DFT results

crystal & space group & system & functional & remark & formation energy [eV/atom] & measured \\
\hline
rhombohedral Li$_2$NbBiO$_6$ & R32 & 2/2 SL & GGA-PBE & - & -1.86 & - \\
Cd2SSe & P-4m2 & - & PET-MAD-S 1.6 (machine-learned potential) & - & -0.79 & - \\
GeBi2SeTe3 & - & sheet & r2SCAN+rVV10 & doubtful: it includes the strain energy of another functional's geometry & -0.13 & - \\
orthorhombic AuAgInSn & Pmm2 & 1/1 SL & GGA-PBEsol & - & -0.12 & - \\
monoclinic Na$_2$MgGeO$_4$ & C2/m & - & revPBE+D3(BJ) & doubtful: it includes the strain energy of another functional's geometry & -2.06 & - \\
orthorhombic Ni$_2$BC & Pbcm & 2/2 SL & GGA-PBEsol & - & 0.17 & - \\
AlInGa2N2As2 & Pm & 1 + 1 superlattice & WC & - & -0.35 & - \\
orthorhombic HfTiGe$_2$Si$_2$ & F222 & 1/1 SL & WC & doubtful: it includes the strain energy of another functional's geometry & -0.52 & - \\
hexagonal ordered W$_{0.5}$Mo$_{0.5}$Co$_3$ & P$\bar{6}$m2 & - & GGA-PBE & - & -0.08 & - \\
monoclinic Zr$_2$TaTiSi$_4$ & Pm & 1/1 SL & vdW-DF-cx & - & -0.81 & - \\
CsKAl2F8 & P-4m2 & 1 + 1 superlattice & PET-MAD-S 1.6 (machine-learned potential) & - & -3.53 & - \\
orthorhombic BaSrZrSnO$_6$ & Pmmm & 1/1 SL & GGA-PBE & - & -2.75 & - \\
monoclinic HfZrTi$_2$Ge$_4$ & P2/m & 2/2 SL & GGA-PBEsol & - & -0.56 & - \\
thallium(I) oxide & - & free-standing 2D crystal & SCAN & doubtful: it includes the strain energy of another functional's geometry & -0.62 & - \\
tetragonal SrNaInHg & P4/nmm & 1/1 SL & r2SCAN+SOC & doubtful: it includes the strain energy of another functional's geometry & -0.40 & - \\
rhombohedral Na$_2$TaNbO$_6$ & R3 & - & r²SCAN & - & -2.86 & - \\
orthorhombic PbSi$_2$Ge$_3$ & Imm2 & - & optB86b-vdW & doubtful: it includes the strain energy of another functional's geometry & 0.17 & - \\
monoclinic ScVSiGe & P2$_1$ & 2/2 SL & GGA-PBE & - & -0.52 & - \\
tetragonal Cu$_2$TlInS$_4$ & I$\bar{4}$ & - & GGA-PBE & - & -0.37 & - \\
Heusler TiCo$_2$Sn & - & - & LDA & doubtful: it includes the strain energy of another functional's geometry & -0.42 & formation enthalpy = -154 kJ/mol (powder, 298 K, high-temperature direct synthesis calorimetry) \\
tetragonal niobium tetratelluride & P4/mcc & - & GGA-PBE & - & -0.32 & - \\
tetragonal CsRbSe & P4/nmm & 1/1 SL & r²SCAN & - & -1.27 & - \\
BiSbSe3 & - & sheet & r2SCAN+rVV10 & doubtful: it includes the strain energy of another functional's geometry & -0.30 & - \\
A15 Mo3Si & Pm-3n & - & PET-OMat-S (machine-learned potential) & - & -0.33 & formation enthalpy = -122 kJ/mol (molten-electrolyte EMF) \\
rhombohedral CdZnSSe & R3m & - & r2SCAN+D4 & - & -0.84 & - \\
orthorhombic KTlOSe & Pmm2 & - & GGA-PBEsol & - & -0.71 & - \\
monoclinic HfWO$_4$ & P2$_1$ & - & LDA & doubtful: it includes the strain energy of another functional's geometry & -2.91 & - \\
tetragonal CsLuScCAs & P4mm & 2/2 SL & RPBE & doubtful: it includes the strain energy of another functional's geometry & -0.46 & - \\
monoclinic Co$_2$NiPdSi$_3$Ge & Pm & 1/1 SL & r²SCAN & doubtful: it includes the strain energy of another functional's geometry & -0.37 & - \\
orthorhombic NaLiBi$_2$Te$_4$ & Pmma & 2/2 SL & GGA-PBEsol & doubtful: differences from other cells or methods may come from unequal k-meshes, smearings or other settings & -0.46 & - \\
monoclinic CsKPtC$_2$ & P2/c & 2/2 SL & GGA-PBE & doubtful: it includes the strain energy of another functional's geometry & -0.15 & - \\
tetragonal Fe$_2$Co$_3$Ni$_3$ & P$\bar{4}$m2 & - & GGA-PBE & - & -0.05 & - \\